First-principles data

Q: What does DFT-HSE06 give for VBaAs$_2$O$_8$ (C2/m)?
A: The computed VBM–CBM gap is 2.79 eV.

Q: What does DFT-PBEsol give for Sc$_2$AgCuS$_3$Te (Cm) (remark: doubtful)?
A: The reciprocal of the direction-averaged inverse hole effective mass is 0.794 mₑ.

Q: What does SevenNet-l3i5 (machine-learned potential) give for Ru$_3$NbO$_8$ (C2/m)?
A: The atomic volume is 11.2 Å³/atom.

Q: What does PBEsol+DMFT give for NiWO4 (P2/c) (+2% biaxial strain in the (010) plane, other dimensions held)?
A: The maximum dynamically screened moment of a d shell in the paramagnetic state is 1.855 μ_B and the highest instantaneous on-site magnetic moment of the d electrons is 1.899 μ_B.

Task: estimate the r²SCAN+rVV10 result for Hf$_2$LaKO$_6$ (Amm2).
Answer: reciprocal of the direction-averaged inverse hole effective mass 1.359 mₑ

Task: estimate the rVV10 result for C$_7$H$_5$NO$_5$ (P-1).
Answer: reciprocal of the direction-averaged inverse hole effective mass 2.857 mₑ

Task: estimate the DFT-HSE06 result for Ge2BiNbO6 (R3).
Answer: average electron effective mass 1.63 mₑ

Task: estimate the DFT-r2SCAN result for Eu$_2$STe (P4/mmm) (uniaxial [100] strain of +1%) (remark: doubtful: the average over energy may be far from the value at the Fermi level itself, and can even change the other way).
Answer: DOS within ~0.2 eV of E$_F$ 1.731 states/eV per atom

Task: estimate the DFT-PBEsol result for FeCo2Ga (P4/mmm) (remark: without LO-TO splitting).
Answer: highest phonon wavenumber at q = 0 (without LO–TO splitting) 298 cm-1

Task: estimate the DFT-r2SCAN result for Au$_2$PbBaAs$_2$ (P-3m1) (biaxial ε$_∥$ = +0.8%, (11-20) plane).
Answer: atomic volume 25.7 Å³/atom

Task: estimate the SevenNet-0 (machine-learned potential) result for Sr$_6$CSeCl$_6$ (P4/mmm).
Answer: arithmetic mean of the Voigt and Reuss shear moduli 18.01 GPa, E$_{Hill}$ 46.53 GPa, elastic stiffness constant C$_{11}$ 85.52 GPa, elastic stiffness constant C$_{12}$ 13.23 GPa, elastic stiffness constant C$_{13}$ 13.03 GPa and elastic stiffness constant C$_{33}$ 85.49 GPa

Task: estimate the r²SCAN+rVV10 result for PtCo$_2$ (Cmcm) (uniaxial [100] strain of -3.6%).
Answer: net magnetic moment μ 1.40 μ_B/atom

Q: What does DFT-r2SCAN give for Sb$_2$Te$_3$ (I4$_1$md) (remark: doubtful: it relaxed to a cell whose proportions differ from the given one's by over 8%)?
A: The formation energy is 0.06 eV/atom.
Experimentally, Sb2Te3 (R-3m) has a formation enthalpy of -58.9 kJ/mol (at 298 K, by electromotive force measurements).

Q: What does DFT-HSE06 give for Bi$_2$O$_2$Se (I4/mmm) (under +0.75% shear between [001] and [100])?
A: The computed VBM–CBM gap is 1.13 eV.

Task: estimate the PET-OMAD-S (machine-learned potential) result for Cu$_2$SrBaSi$_2$ (P-6m2).
Answer: minimum optical phonon frequency ω$_{min}$ at the Γ point (imaginary modes negative) 17.98 cm-1

Task: estimate the DFT-r2SCAN result for In$_2$AsSb$_2$P$_5$ (I-4m2).
Answer: computed VBM–CBM gap 0.00 eV